Simulation summary

DFT (PBE) gives Eu<sub>3</sub>CdO<sub>4</sub> (Pm-3m) a crystal density of 8.202 g/cm³, a mean distance to the closest neighbouring atom of 2.520 Å, a unit cell dimension a of 5.040 Å and a ⟨d<sub>NN</sub>⟩ (Cd site, 6-fold coordination) of 2.520 Å. DFT (PBE) predicts that ordered Hf<sub>0.2</sub>Zr<sub>0.8</sub>Se<sub>2</sub> (R-3m) has a crystal density of 6.221 g/cm³, a mean distance to the closest neighbouring atom of 2.806 Å, a unit cell dimension a of 4.434 Å, a cell parameter along the c axis of 62.69 Å and a ⟨d<sub>NN</sub>⟩ (Se site, 4-fold coordination) of 2.862 Å. PBE+D3(BJ) gives SnTiS2Se2 (P3m1) a crystal density of 5.054 g/cm³, a mean distance to the closest neighbouring atom of 2.575 Å, a unit cell dimension a of 3.550 Å, a cell parameter along the c axis of 11.70 Å and a ⟨d<sub>NN</sub>⟩ (Ti site, 6-fold coordination) of 2.537 Å. DFT (PBEsol) predicts that tungsten phosphide (I4<sub>1</sub>md) has a crystal density of 12.47 g/cm³, a mean distance to the closest neighbouring atom of 2.447 Å, a unit cell dimension a of 3.210 Å, a cell parameter along the c axis of 11.11 Å and a ⟨d<sub>NN</sub>⟩ (W site, 6-fold coordination) of 2.451 Å. Experimentally, WP (MnP-type, Pnma) has a density of 12.3 g/cm³. PBE+D3(BJ) predicts that ordered AgAlS<sub>0.5</sub>Se<sub>1.5</sub> (P3m1) has a crystal density of 4.714 g/cm³, a mean distance to the closest neighbouring atom of 2.375 Å, a unit cell dimension a of 4.005 Å, a cell parameter along the c axis of 13.66 Å and a ⟨d<sub>NN</sub>⟩ (Ag site, 4-fold coordination) of 2.751 Å. DFT (PBEsol) gives RuWN<sub>2</sub> (R-3m) a crystal density of 13.35 g/cm³, a mean distance to the closest neighbouring atom of 2.140 Å, a unit cell dimension a of 3.179 Å, a cell parameter along the c axis of 13.35 Å and a ⟨d<sub>NN</sub>⟩ (Ru site, 6-fold coordination) of 2.135 Å. DFT (PBEsol) gives Ni<sub>2</sub>NBr (P-4m2) a crystal density of 6.036 g/cm³, a mean distance to the closest neighbouring atom of 1.993 Å, a unit cell dimension a of 3.220 Å, a cell parameter along the c axis of 5.606 Å and a ⟨d<sub>NN</sub>⟩ (Br site, 4-fold coordination) of 2.559 Å. DFT (PBEsol) gives TmNiSb (F-43m) a crystal density of 9.453 g/cm³, a mean distance to the closest neighbouring atom of 2.711 Å, a unit cell dimension a of 6.261 Å and a ⟨d<sub>NN</sub>⟩ (Tm site, 4-fold coordination) of 2.711 Å. Experiment gives it a = 6.241 Å (half-Heusler (MgAgAs-type)).